Task: estimate the HSE result for the (0001) surface of Mg2In7 (space group P-31m) (7.3 Å film) (remark: doubtful: the k-mesh, or the interpolation on it, may be too coarse).
Answer: workfunction 4.22 eV

Task: estimate the r2SCAN+rVV10 result for P substituting for Si (site 3 of 5) in Sn8Ge3Si5 (space group Pm) (1 in 10).
Answer: density of electronic states g(E) within roughly 0.4 eV on either side of the Fermi level 0.141 states/eV per atom

Q: What does r2SCAN+SOC give for the (100) surface of TaNb2Mo5 (space group I4/mmm) (4.5 Å film)?
A: The surface energy γ is 2.86 J m-2.

Q: What does GGA-PBEsol give for a neutral missing Pt atom (site 5 of 5) in BiMg<sub>3</sub>Pt<sub>12</sub> (space group P4/mmm) (supercell of 32 atoms)?
A: The density of electronic states g(E) within roughly 0.4 eV on either side of the Fermi level is 0.664 states/eV per atom.

Q: What does MS-PBEl give for hexagonal Ga<sub>2</sub>S<sub>3</sub> (space group P6<sub>1</sub>) (remark: doubtful: it includes the strain energy of another functional's geometry)?
A: The E<sub>form</sub> is -0.63 eV atom⁻¹.
Measurements on Ga2S3 (Cc) find a formation enthalpy of -516 kJ/mol (298 K, thermochemical tables).

Q: What does r²SCAN give for Br substituting for Te (next to 3 Ca, 1 La and 2 Y) in Ca4LaY3Te8 (space group R-3m) (1 in 16)?
A: The substitution energy is 0.71 eV.

Q: What does BEEF-vdW give for Au<sub>4</sub>Nb (space group R-3m)?
A: The calculated energy gap is 0.00 eV.

Task: estimate the HSE result for a neutral Ta-on-Ti antisite in C<sub>5</sub>Ta<sub>3</sub>Ti<sub>2</sub> (space group R-3m) (40-atom cell, chemical potentials of the pure elements) (remark: doubtful: it includes the strain energy of another functional's geometry).
Answer: energy of formation 0.38 eV

Q: What does OFR2 give for L12 Pd<sub>3</sub>Pu (space group Pm-3m) (remark: doubtful: it includes the strain energy of another functional's geometry)?
A: The E<sub>form</sub> is -0.14 eV atom⁻¹.

Task: estimate the GAM result for GaPb<sub>7</sub>S<sub>4</sub>Te<sub>4</sub> (space group P1) (far configuration) (remark: doubtful: it includes the strain energy of another functional's geometry).
Answer: defect pairing energy (negative when pairing is favourable) -0.111 eV

Task: estimate the sX-LDA result for the (11-20) facet of Al<sub>2</sub>AsIn<sub>2</sub>P<sub>3</sub> (space group P3m1) (10.1 Å thick film).
Answer: calculated direct band gap 1.974 eV

Task: estimate the vdW-DF2 result for a neutral La-on-Ca antisite (site 1 of 2) in Ca<sub>3</sub>LaSn<sub>12</sub> (space group P4/mmm) (supercell of 32 atoms).
Answer: density of electronic states g(E) within roughly 0.4 eV on either side of the Fermi level 0.479 states/eV per atom

Q: What does PET-OMat-S+D3(BJ) (machine-learned potential) give for ordered ZrS<sub>1.75</sub>Se<sub>0.25</sub> (space group Cm)?
A: The shear modulus (VRH average) is 28.01 GPa, the Young's modulus E in the Hill approximation is 68.61 GPa and the ν<sub>H</sub> is 0.225.

Task: estimate the PET-OMat-S (machine-learned potential) result for the (110) surface of Cs2KInCl6 (space group Fm-3m) (15.4 Å film).
Answer: surface energy γ 0.14 J m-2

Q: What does r²SCAN give for In2Ga5P2As5 (space group Imm2)?
A: The calculated max. energy gap near E<sub>F</sub> is 0.812 eV and the calculated energy gap between occupied and unoccupied states is 0.812 eV.

Task: estimate the PET-OMat-S (machine-learned potential) result for Zn replacing Mn in Al<sub>10</sub>Mn<sub>3</sub> (space group P6<sub>3</sub>/mmc) (1 out of 6).
Answer: substitution energy 1.31 eV